PBE+D3(BJ) predicts that beta-PbO (Pbcm) has a formation energy per atom of -1.12 eV/atom. Experiment gives it a formation enthalpy of -218 kJ/mol (298 K, yellow form).
PBE+D3 gives ordered Ge$_{0.9}$Si$_{0.1}$ (R3m) a computed widest band gap in the vicinity of the Fermi level of 0.350 eV and a computed gap between the highest occupied and lowest unoccupied levels of 0.350 eV.
GGA-PBE gives a (110)-oriented rocksalt barium selenide surface (Fm-3m) (11.6 Å thick film) (remark: doubtful: it includes the strain energy of another functional's geometry) a surface formation energy of 0.60 J m⁻².
PBE0@PBE predicts that a (100)-oriented Ga$_{2}$AlNP$_{2}$ surface (Imm2) (5.5 Å thick film) has a computed band gap of 1.79 eV.
GGA-PBEsol gives a (110)-oriented rocksalt titanium nitride surface (9.0 Å thick film) a D(E) averaged from about 0.2 eV below to about 0.2 eV above E$_{F}$ of 0.398 states/eV per atom.
GGA-PBEsol predicts that ordered Hf$_{0.25}$Ti$_{0.75}$N (Pm-3m) has a D(E) averaged from about 0.4 eV below to about 0.4 eV above E$_{F}$ of 0.401 states/eV per atom.
HSE06@PBE predicts that tungsten(VI) oxide (P-42$_{1}$m) has a computed widest band gap in the vicinity of the Fermi level of 2.703 eV and a computed gap between the highest occupied and lowest unoccupied levels of 2.703 eV. As measured, WO3 (P21/c) has a band gap of 2.7 eV (indirect).
GGA-PBE gives LaY$_{2}$BiSe$_{4}$ (P4/mmm) an average volume per atom of 26.9 Å^3/atom.
HSE06@PBE gives a sheet of 3R-MoSe2 (R3m) (1 layer) a computed band gap of 2.10 eV. Experimentally, MoSe2 (3-layer polytype, R3m) has an optical gap of 1.51 eV (nanostructure, 2 layers, photoluminescence).
DFT-LDA gives a (11-20)-oriented wurtzite indium antimonide surface (P6$_{3}$mc) (7.0 Å thick film) (remark: doubtful: it includes the strain energy of another functional's geometry) a surface formation energy of 0.50 J m⁻².
GGA-PBEsol gives ordered Sr$_{0.5}$Ca$_{1.5}$HfSnO$_{6}$ (P-4) (remark: doubtful) a harmonic average of the effective mass of holes over crystal directions of 1.855 m_0.
PBE0@PBE predicts that Ge$_{2}$CO$_{2}$ (I-4m2) has a computed smallest valence-to-conduction band gap at the same k-point of 3.568 eV.
GGA-PBE predicts that a neutral H interstitial in W2MoSi6 (C222) (36-atom cell, from the pure elements) has an energy of formation of 2.12 eV.
GGA-PBEsol predicts that Sb substituting for Si in Ir4SiGe3 (R3) (1 in 4) (remark: doubtful: the average over energy may be far from the value at the Fermi level itself, and can even change the other way) has a D(E) averaged from about 0.4 eV below to about 0.4 eV above E$_{F}$ of 0.247 states/eV per atom.
MACE-MPA-0 (machine-learned potential) gives a neutral Zn-on-Ge antisite in Zn2SnGeO6 (R3) (40-atom cell, from the pure elements) an energy of formation of 2.81 eV.
optB88-vdW gives ordered Ti$_{2}$CTe$_{0.5}$Se$_{1.5}$ (Amm2) a formation energy referenced to the I4/mmm phases of Ti$_{2}$CTe$_{2}$ and Ti$_{2}$CSe$_{2}$ of -5.480 meV atom⁻¹.
GGA-PBE predicts that a (11-20)-oriented CuPt-ordered InP$_{0.5}$As$_{0.5}$ surface (4.2 Å thick film) (remark: doubtful: it includes the strain energy of another functional's geometry) has a surface formation energy of 0.41 J m⁻².
MS2 gives a (100)-oriented CdZn$_{2}$S$_{2}$Se surface (I-4m2) (9.9 Å thick film) an E$_{vac}$ − E$_{VBM}$ of 5.92 eV.
HSE06@PBE gives a sheet of Ge$_{2}$SiP$_{3}$ (Cm) (layer number N = 1) an E$_{vac}$ − E$_{VBM}$ of 6.02 eV.
GGA-PBE predicts that a (110) film of indium phosphide (about 8 Å thick, with nitrogen in place of the outermost phosphorus) has an average nearest-neighbor distance ⟨d$_{NN}$⟩ of 2.287 Å, a separation of the outermost nuclei along the surface normal of 5.434 Å and a distance from a substituent to the closest unsubstituted atom of the slab of 2.148 Å.
GGA-PBEsol gives ordered AlP$_{0.6}$Sb$_{0.4}$ (I-4m2) an average volume per atom of 23.7 Å^3/atom.
r2SCAN+rVV10 gives WSSe (Pm) an average volume per atom of 19.5 Å^3/atom.
GGA-PBEsol gives Li$_{2}$AuGa (F-43m) a D(E) averaged from about 0.4 eV below to about 0.4 eV above E$_{F}$ of 0.294 states/eV per atom.
GGA-PBE predicts that a neutral Ge-on-Si antisite (site 2 of 4) in GeSi7 (P-4m2) (under -3% of biaxial strain in the (001) plane, 32-atom cell) has a mean radial displacement of the defect's first coordination shell (positive outward) of 0.037 Å and a max. displacement of host atoms of 0.038 Å.
r2SCAN+SOC gives TiMoN$_{2}$ (P-3m1) (remark: doubtful) a D(E) averaged from about 0.2 eV below to about 0.2 eV above E$_{F}$ of 0.273 states/eV per atom.
r²SCAN predicts that the point defect V$_{\mathrm{Ga}}$ (q = 0) (next to 3 As and 1 P) in ordered Ga$_{0.75}$Al$_{0.25}$P$_{0.75}$As$_{0.25}$ (P3m1) (32-atom supercell) has a mean radial displacement of the defect's first coordination shell (positive outward) of -0.106 Å and a max. displacement of host atoms of 0.164 Å.
PET-OMat-S (machine-learned potential) gives CsRb$_{3}$Au$_{7}$Sn$_{2}$ (R3m) an average volume per atom of 32.1 Å^3/atom.
GGA-PBEsol predicts that ordered Sn$_{0.25}$Si$_{0.25}$Ge$_{0.5}$ (R3m) has a formation energy per atom of 0.08 eV/atom.
AM05 predicts that γ-copper(I) bromide has an average volume per atom of 22.7 Å^3/atom. In experiments on it, the volume is 23.09 Å³/atom (diffraction).
r²SCAN gives ordered Sn$_{0.5}$Ge$_{0.5}$S$_{0.5}$Se$_{0.5}$ (R3m) a cell length a of 3.981 Å, a unit cell dimension c of 21.55 Å, a crystal density of 5.093 g cm⁻³, an average nearest-neighbor distance ⟨d$_{NN}$⟩ of 2.675 Å and a shortest interatomic distance of 2.654 Å.
DFT-LDA gives a neutral H interstitial in Cd2VAsO7 (Cm) (33-atom cell) a total magnetic moment per cell of 0.997 Bohr magnetons.
MEAM (force field) predicts that a (11-20)-oriented CoFe surface (P-6m2) (7.5 Å thick film) has a surface formation energy of 2.30 J m⁻².